Calculated properties

Hf7ZrN8 [P-1], C substituting for N (site 3 of 4), 1 in 16 | r2SCAN meta-GGA | electronic density of states near the Fermi level (within about 0.4 eV) 0.298 states/eV per atom
CaCuBN [P4/nmm] | HISS | electronic density of states near the Fermi level (within about 0.4 eV) 0.213 states/eV per atom
cubic titanium trialuminide, Nb atom occupying an Al lattice site (NbAl), 1 in 24 | r2SCAN+SOC | substitutional energy -0.05 eV
FeNbGe₂ (100) [P4/nmm], 7.2 Å film | DFT (PBEsol) | γ_surf 1.96 J/m^2
SrGaTaO₅ (110) [C2/c], 10.4 Å film | DFT (PBEsol) | γ_surf 0.87 J/m^2
IrSn₂ (311) [Fm-3m], 5.7 Å film | WC (remark: doubtful: it includes the strain energy of another functional's geometry) | γ_surf 1.31 J/m^2
La₅InTe₄ [I4/m], S atom occupying a Te lattice site (STe), 1 in 16 | PET-OMat-S (machine-learned potential) | substitutional energy -0.74 eV
Co₂NiCuAl₄ [Amm2], Ga atom occupying an Al lattice site (GaAl) (site 1 of 2), 1 in 16 | r2SCAN meta-GGA | electronic density of states near the Fermi level (within about 0.4 eV) 0.465 states/eV per atom
BaAl₂Po₄ [I422] | BEEF-vdW | ΔH_f -0.65 eV per atom
MnPt₅P [P4/mmm] | r2SCAN meta-GGA | electronic density of states near the Fermi level (within about 0.4 eV) 0.407 states/eV per atom | near-E_F spin polarization 21.73 % | largest single-site spin moment (m_max) 4.275 μ_B [observed: ordered moment 3.051 μB (for Mn, 9 K, powder neutron diffraction)]
Pt₃Sb₂ [Ibam] | OFR2 | electronic density of states near the Fermi level (within about 0.2 eV) 0.314 states/eV per atom
Hf₂TiTe₆, neutral antisite Ti on the Te sublattice (TiTe) (next to 3 Hf) in a sheet, 27-atom cell | r2SCAN+SOC (remark: doubtful) | work function φ 4.68 eV
PtPd8As2 [C2/m], (110) surface, 3.8 Å film | DFT-LDA | electronic density of states near the Fermi level (within about 0.2 eV) 0.787 states/eV per atom
ordered HfS₀.₂Se₁.₈ [P3m1], neutral Cu in an interstitial position (Cuᵢ), 60-atom cell | HSE06+D3(BJ) (remark: doubtful) | total spin moment per cell 0.500 μ_B | largest single-site spin moment (m_max) 0.043 μ_B
cubic Laves phase NbCo₂, Ca atom occupying a Nb lattice site (CaNb), 1 in 8 | PBEsol+DMFT | largest screened d-shell local moment in the paramagnetic phase 0.266 μ_B | largest equal-time local magnetic moment of any d shell 1.768 μ_B
GeCu2O4 [C2/c], Ti substituting for Ge, 1 in 4 | DFT (PBEsol) | total spin moment per cell 0.000 μ_B | largest single-site spin moment (m_max) 0.570 μ_B
AlGaGe2S6 [P312] | HSE06+D3 | mass density 3.487 g/cm3 | mean distance to the closest neighbouring atom 2.269 Å | a 6.024 Å | lattice constant c 6.581 Å | mean separation ⟨d⟩ between aluminum and its 6 closest neighbors 2.455 Å | mean separation ⟨d⟩ between gallium and its 6 closest neighbors 2.497 Å
CoPt₅Ni₆ (001) [Immm], 16.8 Å film | r2SCAN meta-GGA | net magnetic moment μ 0.76 μB/atom
MgNi₃F₈ [R-3m], sheet, 1 layer | r2SCAN+rVV10 | ΔH_f -2.54 eV per atom
Zn₂GeO₄ (zinc germanate) [I4₁/amd], Bi atom occupying a Ge lattice site (BiGe), 1 in 4 | DFT-LDA (remark: doubtful) | total spin moment per cell 0.200 μ_B | largest single-site spin moment (m_max) 0.035 μ_B
ordered In₀.₈₇₅Ga₀.₁₂₅As₀.₇₅Sb₀.₂₅ [Pm] | DFT-LDA (remark: doubtful: it includes the strain energy of another functional's geometry) | ΔH_f -0.16 eV per atom
Gd₃InO₆ [Cmc2₁], Hg atom occupying an In lattice site (HgIn), 1 in 4 | BEEF-vdW (remark: doubtful: it includes the strain energy of another functional's geometry) | substitutional energy 4.08 eV
Cu2InGaO4 [P-3m1], neutral Cu vacancy, 32-atom cell, from the pure elements | DFT-LDA (remark: doubtful: it includes the strain energy of another functional's geometry) | defect formation enthalpy ΔH_f 1.41 eV
Cd₂HgO₃ (11-20) [R-3m], 6.8 Å film | HSE06 hybrid DFT | electron affinity (EA) 4.02 eV
ordered Hg₀.₅Zn₀.₅S₀.₅Se₀.₅ (010) [Pm], 18.1 Å film | DFT-LDA | electron affinity (EA) 5.05 eV
Sc₃Pd₄Ag [R-3m], neutral Sc vacancy defect (VSc) (14-fold site), 32-atom cell | HSE03 | electronic density of states near the Fermi level (within about 0.4 eV) 0.475 states/eV per atom
Ti3TaRu2 [P4/mmm], (110) surface, 8.6 Å film | HSE06 hybrid DFT | theoretical bandgap energy 0.00 eV
CaCoF₄ (001) [I4₁/a], 5.5 Å film | r2SCAN+rVV10 | largest single-site spin moment (m_max) 2.597 μ_B
Ni6Zn2Ge [P-62m], (10-10) surface, 17.6 Å film | r2SCAN meta-GGA | work function φ 4.82 eV
ordered Cd₀.₂₅Zn₀.₇₅Se₀.₅Te₀.₅ (11-20) [P3m1], 8.4 Å film | rMS-RPBEl (remark: doubtful: it includes the strain energy of another functional's geometry) | γ_surf 0.05 J/m^2
BSe (boron monoselenide), neutral Se vacancy defect (VSe) in a sheet, 36-atom cell, B-rich | WC (remark: doubtful: it includes the strain energy of another functional's geometry) | defect formation enthalpy ΔH_f 3.96 eV
Co₃Pt₅ (110) [P4/mmm], 9.5 Å film | HSEsol | work function φ 5.12 eV